Calculated properties

With PBE, we obtain for delafossite PtCoO2 a length of lattice vector a of 2.853 Å, a c-axis lattice parameter of 17.91 Å, a mass density of 11.29 g/cc and an average nearest-neighbour interatomic distance of 1.938 Å. In the lab, it shows a = 2.823, c = 17.808 Å (delafossite, hexagonal setting, powder XRD).

Calculations on ordered Cs0.5Rb0.5Cl0.5I0.5 [P4mm, no. 99] ((001) biaxial strain, ε = -1.2%) with PBE0@PBE yield a calculated lowest direct bandgap of 5.925 eV.

Calculations on LaMn2Si2 [I4/mmm, no. 139] ((001) biaxial strain, ε = -1.5%) with PBEsol yield a density of states within about 0.2 eV of the Fermi energy of 0.577 states/eV per atom, a degree of spin polarisation around EF of 7.29 %, a largest on-site spin moment of 1.723 μB, an E_strain of 4.919 meV atom⁻¹ and an average of the two in-plane principal stresses (tension taken as positive) of -3.029 GPa. In the lab, unstrained LaMn2Si2 (I4/mmm) shows an ordered moment of 2.74 μB (for Mn, 4.2 K, neutron powder diffraction).

Calculations on SnTiO2 [P-6] with SevenNet-l3i5 (machine-learned potential) yield a ΔEf of -1.77 eV/atom.

Calculations on Ta3Ge2Si4 [Fmm2, no. 42] with PBEsol yield a V/N of 14.9 Å³/atom.

With SCAN, we obtain for tantalum arsenide [Fm-3m, no. 225] (remark: doubtful: it includes the strain energy of another functional's geometry) a ΔEf of 0.05 eV/atom.

Calculations on ordered Ga0.5Al0.5P [P3m1, no. 156] (+1.5% [11-20] uniaxial strain, lateral dimensions fixed) with PBE yield an average nearest-neighbour interatomic distance of 2.389 Å, a smallest first-neighbour distance of aluminum of 2.386 Å and a maximum first-shell Al–neighbour separation r_max of 2.397 Å.

With LDA+U, we obtain for ordered PbZr0.5Ti0.5O3 [Pmm2, no. 25] ((010) biaxial strain, ε = +1.5%) a calculated E_gap of 2.33 eV.

Calculations on lepidocrocite (HFeO2) [Cmcm, no. 63] with r2SCAN (remark: not the ground state; doubtful: the cell's symmetry or starting geometry may have kept it from a lower structure) yield a V/N of 8.8 Å³/atom. When it is measured, the volume is 9.26 Å³/atom (diffraction).

Calculations on LiAgF4 [P21/c, no. 14] with HSE06@PBE yield a calculated lowest direct bandgap of 3.759 eV.

Calculations on Ca5Cr2BiO10 [I4/mmm, no. 139] with PBE+U yield a ΔEf of -2.71 eV/atom.

With PBEsol, we obtain for YNbO4 [P2/c] (+2% biaxial strain in the (010) plane) a length of lattice vector a of 5.192 Å, a b lattice parameter of 5.297 Å, a c-axis lattice parameter of 5.386 Å, a mass density of 5.543 g/cc, an average nearest-neighbour interatomic distance of 1.977 Å and a smallest first-neighbour distance of yttrium of 2.324 Å. Experimentally, unstrained YNbO4 (β-fergusonite, C2/c) has a density of 5.57 g/cm³ (calculated from cell).

Calculations on ordered CdS0.5Te0.25Se0.25 [P4mm, no. 99] with rVV10 yield a density of states at the Fermi energy of 0.132 states/eV per atom.

With PET-OMAD-S+D3(BJ) (machine-learned potential), we obtain for Ba2HfO4 [I4/mmm, no. 139] a V/N of 16.1 Å³/atom.

With PET-MAD-S 1.6 (machine-learned potential), we obtain for YAlInN3 [P3m1, no. 156] a V/N of 11.8 Å³/atom.

With LDA, we obtain for Si3Ge2Sn [P3m1] a GH of 53.63 GPa, a Young's modulus (Voigt–Reuss–Hill average) of 130.5 GPa, an elastic stiffness c11 of 154.5 GPa, an elastic stiffness c12 of 41.10 GPa, an elastic stiffness c13 of 33.45 GPa and an elastic stiffness c33 of 167.2 GPa.